First-principles data

PET-OMAD-S+D3(BJ) (machine-learned potential) run on ordered Mg0.5Zn0.5S [Pmc21], -3.6% strain along [010], no Poisson relaxation finished: energy relative to the unstrained cell = 8.509 meV/atom, uniaxial stress, positive in tension = -3.758 GPa
BEEF-vdW run on Ga5C3N [P63mc] (remark: doubtful: the gap is so narrow that the bands may be inverted) finished: hole mass (harmonic mean over directions) = 0.379 m_e
rSCAN run on ε-Ti2N [P42/mnm] finished: density of states within about 0.2 eV of the Fermi level = 0.460 states/eV per atom
PET-OMat-S (machine-learned potential) run on LiFeS2 [I-42d] (remark: without LO-TO splitting) finished: highest zone-center phonon = 394 cm⁻¹
GGA-PBEsol run on Hf4Se [Pm-3m] finished: volume = 23.1 Å³ per atom
HSE06 hybrid DFT run on PbBa2Br3I3 [P-62m] finished: volume = 35.8 Å³ per atom
GGA-PBEsol run on TiTa2NiAl8 [Pmm2] finished: density of states within about 0.4 eV of the Fermi level = 0.488 states/eV per atom
MGGAC run on InNi4U [F-43m] finished: magnetic moment = 0.26 μB per atom
HSE06 hybrid DFT run on ZnPtVLi [F-43m] (remark: doubtful: a missing or small moment may come from starting with too little spin, or none) finished: calculated smallest direct gap = 0.823 eV, shear modulus (Hill average) = 71.87 GPa, Young's modulus (Hill average) = 186.8 GPa, elastic constant C11 = 205.3 GPa, elastic constant C12 = 130.7 GPa, elastic constant C44 = 111.2 GPa
r2SCAN meta-GGA run on Sb2S3 [R-3c], pressurized to 1 GPa finished: volume = 26.5 Å³ per atom; vs experiment: Sb2S3 (Pnma) at ambient pressure: volume 24.33 Å³/atom (225 K, diffraction)
HSE06 hybrid DFT run on AuAgGa2 [Cmcm] finished: formation energy = -0.10 eV per atom
PET-OMat-S (machine-learned potential) run on Ir3PdGeSi3 [R3] finished: bulk modulus = 202 GPa
HSE06+BSE run on Mo2AgYO8 [P-3m1] finished: binding energy of the lowest direct exciton = 1.854 eV, energy of the lowest bright exciton = 3.817 eV, refractive index at 589 nm with excitons = 1.973
r2SCAN meta-GGA run on Al3Pt2 [P-3m1], uniaxial strain ∥ [11-20]: +2% finished: density of states within about 0.2 eV of the Fermi level = 0.168 states/eV per atom, energy relative to the unstrained cell = 4.082 meV/atom, uniaxial stress, positive in tension = 4.150 GPa
SevenNet-l3i5 (machine-learned potential) run on LiAgGaBO4 [I-4] finished: formation energy = -1.71 eV per atom
EAM (force field) run on Cu3Co3Fe2 [P-4m2] finished: bulk modulus = 128 GPa